Compound & Symmetry & System & experiment & Functional & Remark & Result \\
\hline
CoF7MnY & P2_1/c & - & - & r²SCAN+U & - & volume 12.4 Å³/atom \\
AsAuCa & P6_3/mmc & start: HSE06 & - & G0W0 from HSE06 with spin-orbit coupling & - & margin of the class by G0W0 0.89 eV \\
Ni4P3Ti2 & Pm & - & - & r²SCAN+rVV10 & - & density 6.57 g/cm³; energy above competing phases 4 meV/atom; cohesive energy 5.40 eV/atom; states at Fermi level 0.51 per eV per atom \\
Fe2NiO6Ta & P1 & - & - & classical Monte Carlo in a field (on HSE06's couplings and r²SCAN+U's moments) & - & peak entropy change in 5 T per volume 48 mJ/(cm³ K); peak entropy change in 5 T 6.9 J/(kg K) \\
Fe6Ir7Ga & R-3 & - & - & r2SCAN meta-GGA & - & net magnetic moment 0.00 μB/atom \\
Y2C3 & C2/m & - & - & r2SCAN meta-GGA & - & volume 14.1 Å³/atom \\
O5SiTe & Pna2_1 & - & - & r²SCAN+rVV10 & - & net magnetic moment 0.00 μB/atom \\
VSi3C3H2S2 & P3m1 & - & - & r2SCAN meta-GGA & the magnetic order is undecided & net magnetic moment 0.07 μB/atom \\
Fe6O12U & R-3 & - & - & r2SCAN meta-GGA & - & shear modulus 70 GPa; Young's modulus 187 GPa \\
CuNaTe & F-43m & - & - & r²SCAN+rVV10 & - & density 5.59 g/cm³; energy above competing phases 95 meV/atom; cohesive energy 3.09 eV/atom \\
(10-1) BFe6Si surface & P2_1/m & - & - & r2SCAN meta-GGA & - & surface energy 2.09 J/m2 \\
NbN & Fm-3m & - & volume 10.47 Å³/atom (diffraction) & r2SCAN meta-GGA & - & volume 10.7 Å³/atom \\
Ba2FP & Pnma & - & - & r2SCAN meta-GGA & - & formation energy -2.31 eV/atom \\
ZnAt2 & P-3m1 & - & - & r2SCAN meta-GGA & - & net magnetic moment 0.00 μB/atom \\
Sn2Sr & R-3m & - & - & r²SCAN+rVV10 & - & density 5.44 g/cm³; energy above competing phases 5 meV/atom; cohesive energy 3.58 eV/atom; states at Fermi level 0.09 per eV per atom \\
Cd4F5P2Rb3 & I4/mmm & - & - & r2SCAN meta-GGA & - & volume 19.2 Å³/atom \\
FeNi2V5 & P-4m2 & - & - & r2SCAN meta-GGA & - & volume 12.3 Å³/atom \\
KLi3O4Th & P2_1/m & - & - & r2SCAN meta-GGA & - & volume 12.4 Å³/atom \\
NiCoMnMo4B7N7Se2S6Cl6 & P-3 & - & - & r²SCAN+rVV10 & - & net magnetic moment 0.00 μB/atom \\
CrMo2V & R-3m & - & - & r2SCAN meta-GGA & - & volume 14.3 Å³/atom \\
Cu5Ir3 & P4_132 & - & - & r2SCAN meta-GGA & - & density 14.61 g/cm³; energy above competing phases 18 meV/atom; cohesive energy 5.09 eV/atom; states at Fermi level 0.46 per eV per atom \\
ZrNiSi & F-43m & - & - & r2SCAN meta-GGA & - & net magnetic moment 0.00 μB/atom \\
YBe[BO3(OH)](OH) & P21 & - & - & HSE06 hybrid DFT & - & calculated least direct gap 6.84 eV \\
B4Co4LaTh & Cmmm & - & - & r2SCAN meta-GGA & - & formation energy -0.45 eV/atom \\
Ag6SnF12 & R-3 & - & - & r2SCAN meta-GGA & the magnetic order is undecided & largest atomic moment 0.22 μB; magnetisation 0.08 T; size of the spin polarisation at Fermi level 100 %; lead of parallel spins over the best other order 4 meV per magnetic atom \\
Ga2HfIn & I4/mmm & - & - & r2SCAN meta-GGA & - & formation energy -0.35 eV/atom \\
AlO6SbSi & Pnc2 & - & - & r²SCAN+rVV10 & - & net magnetic moment 0.00 μB/atom \\
NbCuSiSb & P4/nmm & - & - & r²SCAN+rVV10 & - & volume 16.9 Å³/atom \\
As5RuSi2Sn & Pbca & - & - & r²SCAN+rVV10 & - & net magnetic moment 0.00 μB/atom \\
(10-14) Cl3CuSn surface & R-3c & - & - & r²SCAN+rVV10 & - & surface energy 0.22 J/m2 \\
As2MoRu & P2_1 & - & - & HSE06 hybrid DFT & - & calculated band gap 0.00 eV \\
Ga4ZrO8 & R-3m & - & - & r2SCAN meta-GGA & - & volume 11.1 Å³/atom \\